compound, space group, functional, calculated Eg [eV], expt.
ZrTiO4, P21, RPBE, 2.55, "ZrTiO4 (alloy, Pbcn): band gap = 3.65 eV (diffuse reflectance at room temperature)"